With mBEEF, we obtain for B2 cobalt aluminide (space group Pm-3m) an electronic DOS in a window of about ±0.2 eV centered on the Fermi energy of 0.379 states/eV per atom and a ⟨vF⟩ of 2.813 10⁵ m/s. Calculations on zirconium molybdate (space group Pmn21) (+2% [010] uniaxial strain) with r2SCAN+D3(BJ)-ATM (remark: without LO-TO splitting) yield a highest phonon wavenumber at q = 0 (without LO–TO splitting) of 1016 1/cm. Calculations on Cs2CaZn2Se3S (space group Cm) with DFT (PBEsol) yield a me* of 0.25 m_e. Calculations on rhombohedral antimony (-0.5% (11-20) biaxial strain) with DFT-LDA yield a V/N of 29.5 Å^3/atom. Experimentally, unstrained Sb (R-3m) has a volume of 30.14 Å³/atom (diffraction). Calculations on GaI4In2Na (space group P2/m) (under uniaxial strain of +1.5% in the [001] direction, other dimensions fixed) with hybrid DFT (HSE06) yield a theoretical min. direct gap of 1.980 eV. Calculations on AgCu7 (space group P4/mmm) with DFT (PBEsol) yield a theoretical E_gap of 0.00 eV. With WC, we obtain for TiAl3-type Pd3Ta (+3% biaxial strain parallel to (001), zero out-of-plane strain) an electronic DOS in a window of about ±0.2 eV centered on the Fermi energy of 0.399 states/eV per atom, a ⟨vF⟩ of 4.931 10⁵ m/s, a strain energy of 40.55 meV atom⁻¹ and a mean biaxial stress (tension positive) of 13.34 GPa. Calculations on Ti6Hf2NbIn3 (space group Cmmm) with r2SCAN+D3(BJ) yield a heat of formation of -0.14 eV/atom. With hybrid DFT (HSE06), we obtain for Tl2ZrBr6 (space group C2/m) a theoretical min. direct gap of 3.722 eV. With hybrid DFT (HSE06), we obtain for Ba2FeO3 (space group Immm) (remark: doubtful) a heat of formation of -2.29 eV/atom. Calculations on CaSnTe2 (space group R-3m) (in the unit cell of SrSnTe2) with DD-r2SCANH yield a theoretical E_gap of 1.74 eV. Calculations on zinc-blende LiI (space group F-43m) with DFT (PBEsol) (remark: without LO-TO splitting) yield a highest phonon wavenumber at q = 0 (without LO–TO splitting) of 268 1/cm. When LiI (Fm-3m) is measured, the highest zone-centre phonon is 144 cm⁻¹ (film, far-infrared transmission). Calculations on AgCo4CuTi6 (space group I4/mmm) with DFT-LDA yield a magnetic moment per atom of 0.00 μB/atom. Calculations on Mg2Se3TeZn2 (space group C2) with DFT (PBEsol) (remark: without LO-TO splitting) yield a highest phonon wavenumber at q = 0 (without LO–TO splitting) of 286 1/cm. Calculations on CIn2Sc4 (space group I4/mmm) with hybrid DFT (HSE06) yield an electronic DOS in a window of about ±0.2 eV centered on the Fermi energy of 0.557 states/eV per atom. With DFT (r2SCAN), we obtain for Al3AsInN3 (space group P3m1) a heat of formation of -0.68 eV/atom.